Simulation summary

## orthorhombic BeGeP2 in Fdd2
r2SCAN results
average volume per atom: 17.5 Å³ per atom

## tetragonal Cu4MnSe4 in I-42m
r2SCAN results
average volume per atom: 19.4 Å³ per atom

## rhombohedral AgAl3Cu3 in R3m
r2SCAN results
average volume per atom: 14.2 Å³ per atom

## monoclinic Sb5Sc6Se in C2/m
PBEsol results
average volume per atom: 23.6 Å³ per atom

## monoclinic Mo2S10Sn2W in Cm
r2SCAN+D3(BJ)-ATM results
average volume per atom: 20.3 Å³ per atom

## tetragonal Al10NiPtTi2 in I4/mmm
HSE06 results
average volume per atom: 15.8 Å³ per atom

## hexagonal MnSb2Sc3Zr3 in P-62m
PBEsol results
remark: doubtful: it relaxed to a cell whose proportions differ from the given one's by over 8%
average volume per atom: 21.1 Å³ per atom

## pyrite-type O2Pb
r2SCAN+rVV10 results
average volume per atom: 12.8 Å³ per atom
observed: O2Pb (P42/mnm): volume 13.88 Å³/atom (diffraction)